Simulation summary

SrNb2C2 (P2/m, No. 10) | SevenNet-l3i5 (machine-learned potential) | E_f 0.12 eV atom⁻¹
GeSiO4 (P63), P3 order with 100% unlike pairs | DFT-PBEsol | calculated band-gap energy 4.34 eV
FeRu3Zn2Pb2 (I4mm, No. 107) | DFT-PBE | electronic density of states at the Fermi level N(E_F) 0.883 states/eV per atom | DOS spin polarization near E_F -48.05 % | largest local magnetic moment (spin contribution) 2.582 μ_B
Pb4Ti2Sb2O13 (Imm2, No. 44), +1.5% biaxial strain in the (100) plane | DFT-PBE | volume per atom 14.3 Å3/atom
MgAl3 (Cmmm, No. 65), +1.5% biaxial strain in the (001) plane | DFT-PBEsol | maximum first-shell Mg–neighbour separation r_max 2.951 Å | relative change in the (001) interplanar spacing -1.717 %
CoNiAl2 (Cmcm) | DFT (LDA) | magnetic moment per atom 0.00 Bohr magnetons per atom
Ti6NbN7 (R-3m, No. 166), -0.75% uniaxial strain along [0001] | DFT-PBE | mean transverse strain ε_trans 0.213 %
antiperovskite Mn3GaC, on the lattice of Mn3GaN | DFT-PBEsol | magnetic moment per atom 0.77 Bohr magnetons per atom; vs measured: unstrained Mn3GaC (Pm-3m): saturation moment per atom = 0.6622 μB (powder, in a saturating field, 4.2 K, high-field magnetisation)
NaNiO2 (sodium nickel oxide) (P21/c, No. 14) | DFT-PBEsol | smallest first-neighbour distance of sodium 2.275 Å | maximum first-shell Na–neighbour separation r_max 2.437 Å
Pb2GeSiO8 (I-4, No. 82) | SevenNet-l3i5 (machine-learned potential) | min. optical phonon freq. at Γ (imag. as negative) 64.19 1/cm
In2GaAlO6 (R3, No. 146), +1% biaxial strain in the (11-20) plane | DFT-PBEsol | volume per atom 11.0 Å3/atom
ZrSiCSn (Pmm2) | PET-OMat-S (machine-learned potential) (remark: without LO-TO splitting) | top zone-centre optical mode 783 1/cm
Ga3AlP2As2 (Cm, No. 8), +1.5% uniaxial strain along [001] | GFN1-xTB (tight binding) | strain-induced change in total energy 1.347 meV per atom | σ (uniaxial, tension positive) 1.303 GPa
PbTa2O6 (lead metatantalate) (Pnma, No. 62) | PET-OMAD-S (machine-learned potential) | volume per atom 13.3 Å3/atom
Hf2ZrTiN4 (Cm), +1.6% biaxial strain in the (001) plane | DFT-PBE | electronic DOS in a window of about ±0.2 eV centered on the Fermi energy 0.396 states/eV per atom | strain-induced change in total energy 8.689 meV per atom | average in-plane normal stress (+ tensile, − compressive) 7.938 GPa
PbSb2O6-type calcium metaantimonate | DFT-PBEsol | ε_s 9.5